{"compound": "omega-Ti", "method": "r2SCAN", "lattice constant a [Å]": 4.570, "lattice constant c [Å]": 2.825, "measured": "a = 4.627, c = 2.83 Å (polycrystal, X-ray diffraction)"}